1. YCuOSe (No. 129): N12 bulk modulus B_0 86 GPa
2. NbWRuCu (No. 25): DFT (PBEsol) bulk modulus B_0 253 GPa
3. La3C (No. 166): MACE-MPA-0 (machine-learned potential) bulk modulus B_0 29 GPa
4. SnPtO4 (No. 109): SevenNet-l3i5 (machine-learned potential) bulk modulus B_0 203 GPa
5. TaZr2 (No. 191): HSE06 hybrid DFT bulk modulus B_0 128 GPa
6. Ir2Hg5 (C2/m): PET-OMAD-S (machine-learned potential) bulk modulus B_0 97 GPa
7. Ca2V2O7 (No. 12): r2SCAN meta-GGA bulk modulus B_0 80 GPa
8. Ti3Nb3C4N2 (No. 99): PET-OMAD-S (machine-learned potential) bulk modulus B_0 267 GPa
9. Ga3AlPBiAs2 (No. 6): DFT (PBEsol) bulk modulus B_0 64 GPa
10. PtGe3S4Se2Te2 (No. 1): rVV10 bulk modulus B_0 39 GPa
11. Ca2AgO6I (R3): DFT (PBEsol) bulk modulus B_0 56 GPa
12. Sc3GaN4 (No. 65): PET-OMAD-S (machine-learned potential) bulk modulus B_0 200 GPa
13. AlInPSb (No. 8): SevenNet-l3i5 (machine-learned potential) bulk modulus B_0 54 GPa
14. α-cristobalite SiO2: DFT (PBEsol) bulk modulus B_0 14 GPa [experiment: bulk modulus 16.4 GPa (α-cristobalite, 298 K, adiabatic, Voigt-Reuss-Hill average)]
15. LaPdZn2Si (I4mm): MACE-MPA-0 (machine-learned potential) bulk modulus B_0 79 GPa
16. La2YScO6 (P-6m2): DFT (PBEsol) bulk modulus B_0 110 GPa
17. NbW3Mo2C3 (P3m1): PET-MAD-S 1.6 (machine-learned potential) bulk modulus B_0 276 GPa
18. CdZn6O7 (No. 160): MACE-MPA-0 (machine-learned potential) bulk modulus B_0 119 GPa
19. scheelite-type BaWO4 (No. 88), initial structure: I41/a: r2SCAN meta-GGA bulk modulus B_0 63 GPa [experiment: bulk modulus 57 GPa (scheelite, powder x-ray diffraction under pressure)]
20. H2InCl5 (P1): rVV10 bulk modulus B_0 10 GPa
21. Ti3Mo2 (No. 166): DFT (PBEsol) bulk modulus B_0 164 GPa
22. Cs3TeH (No. 221): DFT (PBEsol) bulk modulus B_0 13 GPa
23. Ta2Ru2IrCo3 (No. 12): HSE06 hybrid DFT bulk modulus B_0 297 GPa
24. Cd3PbS4 (No. 221): HSE06 hybrid DFT bulk modulus B_0 70 GPa
25. Al4PAs3 (No. 115): PET-OMAD-S (machine-learned potential) bulk modulus B_0 71 GPa
26. Ca4SeTe3 (No. 65): DFT-LDA bulk modulus B_0 47 GPa
27. K3AuI2 (No. 139): DFT-LDA bulk modulus B_0 16 GPa
28. Li2MgZnSb2 (No. 115): SOGGA bulk modulus B_0 44 GPa
29. CaAgCdSi2 (No. 119): MACE-MPA-0 (machine-learned potential) bulk modulus B_0 68 GPa
30. Ca2PdAgP2 (No. 187): MACE-MPA-0 (machine-learned potential) bulk modulus B_0 69 GPa
31. In2Ga2P3Bi (No. 160): DFT (PBEsol) bulk modulus B_0 61 GPa
32. BeCd3TeS3 (No. 160): GAM bulk modulus B_0 47 GPa